Simulation summary

| crystal | symmetry | system | observed | functional | result |
|---|---|---|---|---|---|
| Ca3STe2 | P63/mmc | neutral S vacancy defect, 36-atom host supercell | - | AM05 | calculated widest band gap in the vicinity of the Fermi level 1.060 eV; calculated energy separation between the highest filled and lowest empty states 0.306 eV |
| antifluorite dimagnesium carbide | - | - | - | DSH | calculated widest band gap in the vicinity of the Fermi level 1.581 eV; calculated energy separation between the highest filled and lowest empty states 1.581 eV |
| RbHg2F5 | Immm | - | - | HSE06 | calculated widest band gap in the vicinity of the Fermi level 3.250 eV; calculated energy separation between the highest filled and lowest empty states 3.250 eV |
| perovskite YGaO3 | Pnma | Sc-on-Y substitution, site fraction 1/8 | - | HSE06 | calculated widest band gap in the vicinity of the Fermi level 5.760 eV; calculated energy separation between the highest filled and lowest empty states 5.760 eV |
| Zn2PBr | P-4m2 | - | - | HSE06 | calculated widest band gap in the vicinity of the Fermi level 2.442 eV; calculated energy separation between the highest filled and lowest empty states 2.442 eV |
| Ga7P6As | Cm | Ge-on-P substitution (site 4 of 6), site fraction 1/12 | - | LDA | calculated widest band gap in the vicinity of the Fermi level 1.062 eV; calculated energy separation between the highest filled and lowest empty states 0.000 eV |
| PbCd2Te3 | Pmn21 | - | - | AK13 | calculated widest band gap in the vicinity of the Fermi level 2.240 eV; calculated energy separation between the highest filled and lowest empty states 2.240 eV |
| KBrF4 | I4/mcm | neutral F interstitial, 24-atom cell | - | r2SCAN | calculated widest band gap in the vicinity of the Fermi level 3.566 eV; calculated energy separation between the highest filled and lowest empty states 0.181 eV |
| berndtite (tin disulfide) | P-3m1 | neutral antisite S on the Sn sublattice, 27-atom host supercell | undoped SnS2 (2H, P-3m1): band gap 2.2 eV (indirect) | LDA | calculated widest band gap in the vicinity of the Fermi level 0.789 eV; calculated energy separation between the highest filled and lowest empty states 0.789 eV |
| InNiO3 | R3c | Sn-on-Ni substitution, site fraction 1/8 | - | HISS | calculated widest band gap in the vicinity of the Fermi level 0.846 eV; calculated energy separation between the highest filled and lowest empty states 0.745 eV; maximum site-projected spin moment 1.647 μ_B |
| ringwoodite (magnesium orthosilicate) | - | Ta-on-Mg substitution, site fraction 1/8 | undoped Mg2SiO4 (forsterite, Pnma): band gap 8.7 eV (300 K, normal-incidence specular reflectance) | RS-DDH | calculated widest band gap in the vicinity of the Fermi level 4.414 eV; calculated energy separation between the highest filled and lowest empty states 2.894 eV; M_tot per cell 1 μ_B; maximum site-projected spin moment 0.706 μ_B |
| rutile TiO2 | P42/mnm | La substituting for Ti, 6.25% La | undoped TiO2 (rutile, P42/mnm): band gap 3.05 eV | PBEsol | calculated widest band gap in the vicinity of the Fermi level 1.962 eV; calculated energy separation between the highest filled and lowest empty states 0.000 eV |
| NaLaC2O6 | Pmc21 | - | - | r2SCAN+rVV10 | calculated widest band gap in the vicinity of the Fermi level 4.830 eV; calculated energy separation between the highest filled and lowest empty states 4.830 eV |
| ScAl3C3 | P63/mmc | Hf-on-Sc substitution, site fraction 1/6 | - | HSE06 | calculated widest band gap in the vicinity of the Fermi level 0.574 eV; calculated energy separation between the highest filled and lowest empty states 0.000 eV |
| Ag2HgSnSe4 | Pmn21 | - | - | HISS+SOC | calculated widest band gap in the vicinity of the Fermi level 0.845 eV; calculated energy separation between the highest filled and lowest empty states 0.845 eV |
| Ca4Bi6O13 | Pm | Na substituting for Ca, 1 in 8 | undoped Ca4Bi6O13 (Amm2): band gap 2.82 eV (powder, diffuse reflectance) | r2SCAN+D4 | calculated widest band gap in the vicinity of the Fermi level 1.857 eV; calculated energy separation between the highest filled and lowest empty states 0.405 eV |